DFT results

Formula & Space group & System & Theory & Remark & Result & observed \\
\hline
4H-germanium carbide & - & -1% biaxial strain in the (0001) plane & MACE-MPA-0 (machine-learned potential) & - & average volume per atom 12.2 Å³/atom & - \\
wurtzite magnesium telluride & - & - & WC & - & computed smallest direct gap 2.377 eV & band gap = 3.49 eV (β, wurtzite, direct) \\
ordered Zn$_{0.5}$Hg$_{0.5}$Se$_{0.75}$Te$_{0.25}$ & Pm, No. 6 & - & PET-OMAD-S (machine-learned potential) & - & average volume per atom 26.8 Å³/atom & - \\
YbSi & Cmcm & - & r2SCAN meta-GGA & doubtful & Fermi-surface average of v$_{F}$ 3.873 10⁵ m/s & - \\
ordered MoSe$_{1.5}$Te$_{0.5}$ & P3m1, No. 156 & -3% biaxial strain in the (0001) plane & DFT-LDA & without LO-TO splitting & top zone-centre optical mode 356 cm-1 & - \\
L12 NbRu$_{3}$ & Pm$\bar{3}$m, No. 221 & - & DFT (PBE) & - & ΔH$_{f}$ -0.14 eV atom⁻¹ & - \\
MnPdPtCo & P4mm, No. 99 & - & MACE-MPA-0 (machine-learned potential) & doubtful: it relaxed to a cell whose proportions differ from the given one's by over 8% & ΔH$_{f}$ -0.07 eV atom⁻¹ & - \\
NaCl-type stannous sulfide & - & - & DFT-LDA & - & G$_{Hill}$ 36.63 GPa; Young's modulus (Voigt–Reuss–Hill average) 92.69 GPa; elastic stiffness constant C$_{11}$ 169.7 GPa; elastic stiffness constant C$_{12}$ 13.85 GPa; elastic stiffness constant C$_{44}$ 20.90 GPa; ν (Hill average) 0.265 & SnS (Pnma): shear modulus = 14.5 GPa (ultrasonic pulse echo), Young's modulus = 39.6 GPa (ultrasonic pulse echo), Poisson's ratio = 0.251 (polycrystal, 97% dense, ultrasonic longitudinal and transverse speeds) \\
CdB2I8 & P-3m1 & - & SevenNet-l3i5+D3(BJ) (machine-learned potential) & doubtful: it relaxed to a cell whose proportions differ from the given one's by over 8%; without LO-TO splitting & top zone-centre optical mode 623 cm-1 & - \\
ordered In$_{0.75}$Al$_{0.25}$P$_{0.5}$As$_{0.5}$ & R3m, No. 160 & - & DFT (PBE) & - & unit-cell parameter a 4.212 Å; c-axis length 41.30 Å; density 4.578 g/cc; average nearest-neighbor distance ⟨d$_{NN}$⟩ 2.547 Å; distance from indium to the closest atom in its first coordination shell 2.572 Å; distance from In to its farthest first-shell neighbor 2.684 Å & - \\
Hf$_{3}$WC$_{4}$ & Pm$\bar{3}$m, No. 221 & - & PET-MAD-S 1.6 (machine-learned potential) & - & average volume per atom 11.7 Å³/atom & - \\
ordered Hf$_{0.25}$Ti$_{0.75}$N & R$\bar{3}$m, No. 166 & +1% uniaxial strain along [0001] & DFT (PBEsol) & - & density of states within about 0.2 eV of the Fermi energy 0.368 states/eV per atom; E$_{strain}$ 1.183 meV/atom; longitudinal stress in uniaxial tension (+) or compression (−) 4.020 GPa & - \\
Mn3Ru3In2C2 & P-4m2 & - & RPBE & - & density of states within about 0.2 eV of the Fermi energy 0.654 states/eV per atom; degree of spin polarisation around E$_{F}$ -24.91 %; maximum spin magnetic moment on a single atom 2.213 μ_B & - \\
CoNi$_{7}$Si$_{4}$ & P$\bar{3}$m1, No. 164 & at 5 GPa & DFT (PBEsol) & - & density of states within about 0.4 eV of the Fermi energy 0.560 states/eV per atom & - \\
Sn$_{2}$OF$_{2}$ & C2/m, No. 12 & +1% biaxial strain in the (001) plane & HSE06@PBE & doubtful: the k-points may have missed a band edge, or a crossing of bands & computed band gap 3.29 eV & - \\
barium manganese trioxide (BaMnO$_{3}$) & R3m, No. 160 & +4.5% biaxial strain in the (0001) plane, other dimensions held & optB88-vdW & doubtful & hole effective mass (harmonic mean over directions) 3.479 m₀ & - \\